DFT results

Q: What does DFT (PBEsol) give for ZrRhGa in P-6m2?
A: The polycrystalline longitudinal elastic wave velocity v<sub>l</sub> is 5.058 km s⁻¹, the transverse elastic wave velocity in the polycrystal is 2.357 km s⁻¹ and the Debye characteristic temperature from elastic data is 310.8 K.

Q: What does PET-OMat-S (machine-learned potential) give for TaRu3 in Pm-3m?
A: The polycrystalline longitudinal elastic wave velocity v<sub>l</sub> is 5.488 km s⁻¹, the transverse elastic wave velocity in the polycrystal is 2.895 km s⁻¹ and the Debye characteristic temperature from elastic data is 392.6 K.

Q: What does PET-OMat-S (machine-learned potential) give for Pd3Sn7 in Im-3m?
A: The polycrystalline longitudinal elastic wave velocity v<sub>l</sub> is 3.188 km s⁻¹, the transverse elastic wave velocity in the polycrystal is 1.039 km s⁻¹ and the Debye characteristic temperature from elastic data is 123.3 K.

Task: estimate the DFT (PBEsol) result for antiperovskite Yb3AlC in Pm-3m.
Answer: polycrystalline longitudinal elastic wave velocity v<sub>l</sub> 2.742 km s⁻¹, transverse elastic wave velocity in the polycrystal 1.189 km s⁻¹ and Debye characteristic temperature from elastic data 139.2 K

In experiments on CuBr (F-43m), the longitudinal speed of sound is 3.33 km/s (single crystal, low temperature, resonant Brillouin scattering) and the Debye temperature is 163 K (from elastic constants, from the elastic constants measured by Hanson et al.).
Task: estimate the PET-MAD-S 1.6 (machine-learned potential) result for zincblende CuBr.
Answer: polycrystalline longitudinal elastic wave velocity v<sub>l</sub> 3.567 km s⁻¹, transverse elastic wave velocity in the polycrystal 1.441 km s⁻¹ and Debye characteristic temperature from elastic data 172.1 K

Task: estimate the PET-OMat-S (machine-learned potential) result for antiperovskite FeCo<sub>3</sub>N.
Answer: polycrystalline longitudinal elastic wave velocity v<sub>l</sub> 6.372 km s⁻¹, transverse elastic wave velocity in the polycrystal 3.180 km s⁻¹ and Debye characteristic temperature from elastic data 486.7 K

Q: What does PET-OMAD-S (machine-learned potential) give for CaLaAuCd in No. 216?
A: The polycrystalline longitudinal elastic wave velocity v<sub>l</sub> is 3.302 km s⁻¹, the transverse elastic wave velocity in the polycrystal is 1.681 km s⁻¹ and the Debye characteristic temperature from elastic data is 189.2 K.

Q: What does hybrid DFT (HSE06) give for Ca<sub>8</sub>Rh in No. 225?
A: The polycrystalline longitudinal elastic wave velocity v<sub>l</sub> is 3.861 km s⁻¹, the transverse elastic wave velocity in the polycrystal is 2.056 km s⁻¹ and the Debye characteristic temperature from elastic data is 200.2 K.

Q: What does DFT (PBEsol) give for Ti<sub>2</sub>CoCu in No. 123?
A: The polycrystalline longitudinal elastic wave velocity v<sub>l</sub> is 5.515 km s⁻¹, the transverse elastic wave velocity in the polycrystal is 2.235 km s⁻¹ and the Debye characteristic temperature from elastic data is 317.8 K.

Task: estimate the DFT (r2SCAN) result for B4P3As in Amm2.
Answer: polycrystalline longitudinal elastic wave velocity v<sub>l</sub> 10.28 km s⁻¹, transverse elastic wave velocity in the polycrystal 6.741 km s⁻¹ and Debye characteristic temperature from elastic data 956.7 K

Task: estimate the DFT (r2SCAN) result for TiRuRhAl in No. 216.
Answer: polycrystalline longitudinal elastic wave velocity v<sub>l</sub> 6.967 km s⁻¹, transverse elastic wave velocity in the polycrystal 4.002 km s⁻¹ and Debye characteristic temperature from elastic data 551.0 K

Task: estimate the MACE-MPA-0 (machine-learned potential) result for CrNi<sub>2</sub>In in No. 221.
Answer: polycrystalline longitudinal elastic wave velocity v<sub>l</sub> 4.783 km s⁻¹, transverse elastic wave velocity in the polycrystal 2.320 km s⁻¹ and Debye characteristic temperature from elastic data 321.1 K

Task: estimate the PET-MAD-S 1.6 (machine-learned potential) result for ZnTiCl<sub>6</sub> in No. 225.
Answer: polycrystalline longitudinal elastic wave velocity v<sub>l</sub> 5.408 km s⁻¹, transverse elastic wave velocity in the polycrystal 2.833 km s⁻¹ and Debye characteristic temperature from elastic data 313.2 K

Q: What does PET-OMat-S (machine-learned potential) give for TaRuFeIn in No. 216?
A: The polycrystalline longitudinal elastic wave velocity v<sub>l</sub> is 5.255 km s⁻¹, the transverse elastic wave velocity in the polycrystal is 2.859 km s⁻¹ and the Debye characteristic temperature from elastic data is 381.6 K.

Task: estimate the optPBE-vdW result for ZrRuFeGe in No. 216.
Answer: polycrystalline longitudinal elastic wave velocity v<sub>l</sub> 5.792 km s⁻¹, transverse elastic wave velocity in the polycrystal 3.053 km s⁻¹ and Debye characteristic temperature from elastic data 414.1 K

Q: What does DFT (PBEsol) give for TiNi<sub>4</sub>Zn<sub>2</sub>Ge in No. 71?
A: The polycrystalline longitudinal elastic wave velocity v<sub>l</sub> is 5.372 km s⁻¹, the transverse elastic wave velocity in the polycrystal is 2.491 km s⁻¹ and the Debye characteristic temperature from elastic data is 364.6 K.

Experimentally, Li (P63/mmc) has a Debye temperature of 355 K (hcp, calorimetric). Experimentally, Li (Im-3m) has a longitudinal speed of sound of 6030 m/s. Experimentally, Li (β (bcc, A2), Im-3m) has a transverse speed of sound of 2820 m/s.
Task: estimate the DFT (LDA) result for hcp Li in P63/mmc.
Answer: polycrystalline longitudinal elastic wave velocity v<sub>l</sub> 6.536 km s⁻¹, transverse elastic wave velocity in the polycrystal 3.549 km s⁻¹ and Debye characteristic temperature from elastic data 442.9 K

Task: estimate the PET-OMat-S (machine-learned potential) result for Heusler TiCo<sub>2</sub>Ga.
Answer: polycrystalline longitudinal elastic wave velocity v<sub>l</sub> 5.972 km s⁻¹, transverse elastic wave velocity in the polycrystal 3.178 km s⁻¹ and Debye characteristic temperature from elastic data 457.4 K

Task: estimate the PET-OMat-S (machine-learned potential) result for TiPt<sub>7</sub> in No. 225.
Answer: polycrystalline longitudinal elastic wave velocity v<sub>l</sub> 4.133 km s⁻¹, transverse elastic wave velocity in the polycrystal 1.895 km s⁻¹ and Debye characteristic temperature from elastic data 254.9 K

Task: estimate the HISS result for Ti₆IrBi in No. 200.
Answer: polycrystalline longitudinal elastic wave velocity v<sub>l</sub> 5.338 km s⁻¹, transverse elastic wave velocity in the polycrystal 2.697 km s⁻¹ and Debye characteristic temperature from elastic data 352.3 K

Q: What does MACE-MPA-0 (machine-learned potential) give for CuIn4GaO8 in F-43m?
A: The polycrystalline longitudinal elastic wave velocity v<sub>l</sub> is 5.370 km s⁻¹, the transverse elastic wave velocity in the polycrystal is 2.741 km s⁻¹ and the Debye characteristic temperature from elastic data is 387.0 K.

Q: What does PET-OMat-S (machine-learned potential) give for Pt<sub>7</sub>Sn in No. 225?
A: The polycrystalline longitudinal elastic wave velocity v<sub>l</sub> is 3.618 km s⁻¹, the transverse elastic wave velocity in the polycrystal is 1.266 km s⁻¹ and the Debye characteristic temperature from elastic data is 169.6 K.

Task: estimate the PET-OMat-S (machine-learned potential) result for cubic Laves phase PuPt<sub>2</sub>.
Answer: polycrystalline longitudinal elastic wave velocity v<sub>l</sub> 3.544 km s⁻¹, transverse elastic wave velocity in the polycrystal 1.840 km s⁻¹ and Debye characteristic temperature from elastic data 229.5 K

Task: estimate the PET-OMAD-S (machine-learned potential) result for ordered Hf<sub>0.5</sub>Zr<sub>0.5</sub>Al<sub>2</sub> in No. 216.
Answer: polycrystalline longitudinal elastic wave velocity v<sub>l</sub> 6.037 km s⁻¹, transverse elastic wave velocity in the polycrystal 3.701 km s⁻¹ and Debye characteristic temperature from elastic data 472.1 K

Task: estimate the DFT (r2SCAN) result for Ca<sub>2</sub>ZnSn in No. 225.
Answer: polycrystalline longitudinal elastic wave velocity v<sub>l</sub> 4.363 km s⁻¹, transverse elastic wave velocity in the polycrystal 2.681 km s⁻¹ and Debye characteristic temperature from elastic data 295.1 K

Q: What does SevenNet-0 (machine-learned potential) give for ScAg4Sn in F-43m?
A: The polycrystalline longitudinal elastic wave velocity v<sub>l</sub> is 3.658 km s⁻¹, the transverse elastic wave velocity in the polycrystal is 1.573 km s⁻¹ and the Debye characteristic temperature from elastic data is 194.6 K.

Q: What does DFT (r2SCAN) give for Co₄Ir₂MoW in #38?
A: The polycrystalline longitudinal elastic wave velocity v<sub>l</sub> is 5.681 km s⁻¹, the transverse elastic wave velocity in the polycrystal is 3.176 km s⁻¹ and the Debye characteristic temperature from elastic data is 451.5 K.

Task: estimate the PET-OMat-S (machine-learned potential) result for Mo<sub>2</sub>AuSe<sub>4</sub> in No. 227 (remark: not the ground state).
Answer: polycrystalline longitudinal elastic wave velocity v<sub>l</sub> 3.910 km s⁻¹, transverse elastic wave velocity in the polycrystal 2.177 km s⁻¹ and Debye characteristic temperature from elastic data 253.6 K

Measurements on Hf (P63/mmc) find a longitudinal speed of sound of 3840 m/s (polycrystal). Measurements on Hf (hcp, P63/mmc) find a transverse speed of sound of 2000 m/s. Measurements on Hf (phase not stated) find a Debye temperature of 252 K (low temperature limit).
Q: What does CHGNet 0.3.0 (machine-learned potential) give for Hf in Im-3m (remark: doubtful: the cell is unstable against strain in DFT)?
A: The polycrystalline longitudinal elastic wave velocity v<sub>l</sub> is 3.169 km s⁻¹, the transverse elastic wave velocity in the polycrystal is 1.197 km s⁻¹ and the Debye characteristic temperature from elastic data is 144.3 K.

Q: What does PET-OMat-S (machine-learned potential) give for NbRuCoGa in No. 216?
A: The polycrystalline longitudinal elastic wave velocity v<sub>l</sub> is 5.467 km s⁻¹, the transverse elastic wave velocity in the polycrystal is 2.550 km s⁻¹ and the Debye characteristic temperature from elastic data is 352.4 K.

Task: estimate the PET-OMat-S (machine-learned potential) result for ZrAu<sub>7</sub> in No. 225.
Answer: polycrystalline longitudinal elastic wave velocity v<sub>l</sub> 3.280 km s⁻¹, transverse elastic wave velocity in the polycrystal 1.169 km s⁻¹ and Debye characteristic temperature from elastic data 149.9 K

Task: estimate the PET-OMat-S (machine-learned potential) result for Rb<sub>2</sub>NaFeBr<sub>6</sub> in No. 225 (remark: not the ground state).
Answer: polycrystalline longitudinal elastic wave velocity v<sub>l</sub> 2.722 km s⁻¹, transverse elastic wave velocity in the polycrystal 1.449 km s⁻¹ and Debye characteristic temperature from elastic data 150.1 K